DFT results

With HSE06 hybrid DFT, we obtain for a 2D sheet of rhombohedral molybdenum(IV) sulfide (layer number N = 1) (remark: doubtful: the step to a band edge, which was taken from another method's bands, may not hold here) an ionization potential of 6.36 eV. In experiments on MoS2 (2H monolayer, P63/mmc), the ionisation energy is 6.02 eV (monolayer, UPS).
Calculations on TiSe [Pnma] with DFT (PBE) (remark: doubtful: the cells may differ in a second way, such as a distortion that only some of them made, so their differences needn't come from the stated change) yield a density of states within about 0.2 eV of the Fermi level of 0.541 states/eV per atom.
Calculations on a (11-20) slab of AuGaSeTe [R3m] (6.4 Å slab) with DFT (PBEsol) yield a calculated smallest direct gap of 0.319 eV.
Calculations on HfZr4N5 [C2/m] with DFT (PBE) yield a density of states within about 0.4 eV of the Fermi level of 0.339 states/eV per atom.
With r2SCAN meta-GGA, we obtain for a (11-20) slab of ZrNbC2 [R-3m] (4.8 Å slab) a calculated band gap of 0.00 eV.
Calculations on HfCoNiSi2 [I-4m2] with DFT (PBE) yield a density of states within about 0.2 eV of the Fermi level of 0.596 states/eV per atom, a spin polarisation near the Fermi level of 2.12 % and a largest spin moment on one atom of 0.503 μB.
With MACE-MPA-0+D3(BJ) (machine-learned potential), we obtain for HfTiO4 [P2/c] (remark: doubtful: it relaxed to a cell whose proportions differ from the given one's by over 8%) a formation energy of -3.50 eV per atom. Experimentally, HfTiO4 (orthorhombic alpha-PbO2 type, disordered, Pbcn) has a formation enthalpy of -2034 kJ/mol, or -3.513 eV/atom (powder, 298 K, oxide-melt solution calorimetry with tabulated oxide enthalpies).
Calculations on the Sb_Si defect (site 1 of 3) in TiSi3C4 [P3m1] (substitution level 1/12) with DFT (PBE) yield a lattice constant a of 3.165 Å, a lattice constant c of 10.58 Å, a mean distance from the doped site to its 4 nearest neighbours of 2.092 Å and a change in volume per atom of 2.901 %.
Calculations on the S_Se defect (4-fold site) in potassium tetraselenoantimonate (K3SbSe4) [R3c] (substitution level 1/16) with DFT (PBEsol) yield a lattice constant a of 11.44 Å, a lattice constant c of 13.28 Å, a mean distance from the doped site to its nearest neighbour of 2.354 Å and a change in volume per atom of -0.532 %.
Calculations on a (010) slab of C54 titanium disilicide [Fddd] (6.2 Å slab) with AM05 (remark: doubtful: it includes the strain energy of another functional's geometry) yield a surface energy of 2.22 J/m².
With RPBE, we obtain for a (11-20) slab of CuPt-ordered In2AsSb (8.9 Å slab) an electron affinity of 3.84 eV.
With PET-OMAD-S (machine-learned potential), we obtain for Sn2CSi5 [Cm] a volume of 20.4 Å³ per atom.
With EAM (force field), we obtain for a (110) slab of NiAg3 [P4/mmm] (8.0 Å slab) a surface energy of 1.06 J/m².
With r2SCAN meta-GGA, we obtain for D03 Fe3Ni a net magnetic moment of 2.34 μB per atom.
With PET-OMat-S (machine-learned potential), we obtain for Ag2IBr [P4/nmm] a formation energy of -0.36 eV per atom.
Calculations on PtPdGeSi [Pmn21] with DFT (PBE) yield a formation energy of -0.54 eV per atom.
With DFT (PBE), we obtain for AlB3N4 [P6_3mc] a formation energy of -0.99 eV per atom.
Calculations on the P_O defect (site 2 of 6) in beta-bismuth tetratitanate (P doping level: 4.55%) with LDA+U (remark: doubtful) yield a net spin moment of the cell of 1 μB and a largest spin moment on one atom of 0.570 μB.
With DFT-LDA, we obtain for KBiTe2 [R-3m] (-0.8% biaxial strain in the (0001) plane) a calculated widest gap near the Fermi level of 1.007 eV and a calculated gap between filled and empty levels of 1.007 eV.
Calculations on CoNi4Si5 [Cmmm] with DFT (PBEsol) yield a formation energy of -0.43 eV per atom.
With DFT-LDA, we obtain for a (11-20) slab of rhombohedral tetraaluminium tricarbide (6.6 Å slab) a surface energy of 2.06 J/m².
Calculations on the Va_Mg× defect (11-fold site) in Li2Mg2BiAs [Pmm2] (36-atom cell, chemical potentials of the pure elements) with PBE+D3(BJ) (remark: doubtful: it includes the strain energy of another functional's geometry) yield a formation energy of 1.52 eV.
Calculations on S substituting for N (site 3 of 8) in Zr3Ti4NbN8 [Pm] (12.5% S) with DFT (PBEsol) yield a density of states within about 0.4 eV of the Fermi level of 0.374 states/eV per atom.
Calculations on a (10-10) slab of Co2NiSi6 [P-3m1] (13.1 Å slab) with DFT (PBE) yield a work function of 4.86 eV.